DFT results

| crystal | symmetry | case | method | remark | result | measured |
|---|---|---|---|---|---|---|
| TlMgRbF4 | I4mm | -2.4% (001) biaxial strain | DFT (PBEsol) | - | calculated band gap 3.9 eV | - |
| ordered Be2Zr0.5Ti0.5 | Immm | - | HSE06 hybrid DFT | - | calculated band gap 0.0 eV | - |
| Sn2AgIn2 | P3m1 | - | BLYP | - | calculated band gap 0.0 eV | - |
| Ti2PtPd | P4/mmm | - | DFT (PBEsol) | without LO-TO splitting | ω_max(Γ) 284 cm⁻¹ | - |
| tetragonal perovskite NbKO3 | - | -1% [001] uniaxial strain | HSE06 hybrid DFT | - | atomic volume 13 Å³/atom | unstrained NbKO3 (P4mm): volume 12.98 Å³/atom (diffraction) |
| KAgBr2 | P4/nmm | - | MACE-MPA-0+D3(BJ) (machine-learned potential) | without LO-TO splitting | ω_max(Γ) 176 cm⁻¹ | - |
| BiSb3S4O4 | Amm2 | - | HSE06 hybrid DFT | - | E_form -0.6 eV per atom | - |
| Mg2In | P-62m | - | PET-MAD-S 1.6 (machine-learned potential) | doubtful: it relaxed to a cell whose proportions differ from the given one's by over 8% | E_form -0.1 eV per atom | - |
| SnMnSr | P4/nmm | using the BaMnSn cell parameters | rev-vdW-DF2 | - | maximum spin magnetic moment on a single atom 3.811 μB | - |
| CuCoY2C | P4/mmm | - | r2SCAN meta-GGA | - | ρ 5.947 g/cc; ⟨dNN⟩ 2.312 Å; a-axis lattice constant 4.939 Å; unit-cell parameter c 3.575 Å; avg. NN distance at the Cu site (8 neighbors) 3.048 Å | - |
| ordered Mo0.5W0.5Ni4 | P4/m | - | PET-OMAD-S (machine-learned potential) | - | isotropic aggregate VS 2.935 km s⁻¹; Debye temperature from elastic constants 436.6 K | - |
| ordered Ti0.5Zr0.5In0.5Ga0.5 | P4mm | - | r2SCAN meta-GGA | - | in-plane ρλ product 10.36 10⁻¹⁶ Ω m²; ρλ along the c-axis 36.90 10⁻¹⁶ Ω m² | - |
| BeTe | F-43m | +1.5% (111) biaxial strain, out-of-plane dimension fixed | PET-OMAD-S+D3(BJ) (machine-learned potential) | - | ΔE vs. the undeformed cell 4.611 meV per atom; mean in-plane normal stress in the tension-positive convention 2.244 GPa | - |
| GaAl6As7 | R3m | - | HSE06 hybrid DFT | - | calculated smallest direct gap 2.235 eV; mh* (harmonic average over directions) 0.258 m₀ | - |
| In2Ru2LaC | P4/mmm | - | r2SCAN+SOC | - | density of states within about 0.2 eV of the Fermi energy 0.546 states/eV per atom | - |
| RhLaBN | P4/nmm | - | HSE06 hybrid DFT | - | density of states within about 0.2 eV of the Fermi energy 0.165 states/eV per atom | - |